Within LDA, As<sub>2</sub>CuO<sub>2</sub>Y<sub>2</sub>Zn in #115 is found to have an average volume per atom of 16 Å3/atom.
Within HISS, CdNi<sub>6</sub>V in #123 is found to have an average volume per atom of 11 Å3/atom.
BaO<sub>3</sub>P in #160 was studied in r2SCAN+D4, where its average volume per atom equals 25 Å3/atom.
Within r2SCAN, Au<sub>4</sub>Cs<sub>3</sub>K in #221 is found to have an average volume per atom of 46 Å3/atom.
C<sub>3</sub>Ge<sub>4</sub>Sn<sub>5</sub> in #8 was studied in PET-OMat-S (machine-learned potential), where its average volume per atom equals 21 Å3/atom.
KSSeTl in #46 was studied in PET-OMAD-S (machine-learned potential), where its average volume per atom equals 27 Å3/atom.
Within optB88-vdW, BeS<sub>2</sub>Zn in #115 (-1.5% [001] uniaxial strain) is found to have an average volume per atom of 17 Å3/atom.
In experiments on unstrained Ca2O4Sn (Pbam), the volume is 13.02 Å³/atom (diffraction). Within rigid-ion Morse (force field), Ca<sub>2</sub>O<sub>4</sub>Sn in #55 ((001) plane strained biaxially by -1.5%) is found to have an average volume per atom of 13 Å3/atom.
C<sub>3</sub>Nb<sub>2</sub>Zr<sub>2</sub> in #160 was studied in r2SCAN+rVV10+SOC, where its average volume per atom equals 14 Å3/atom.
Within r2SCAN, Al<sub>6</sub>As<sub>2</sub>PSb<sub>3</sub> in #156 is found to have an average volume per atom of 26 Å3/atom.
Pt<sub>2</sub>S<sub>2</sub>Te<sub>4</sub>Zr in #156 was studied in LDA, where its average volume per atom equals 22 Å3/atom.
Within r2SCAN+D3(BJ), HfNTa<sub>2</sub> in #129 is found to have an average volume per atom of 15 Å3/atom.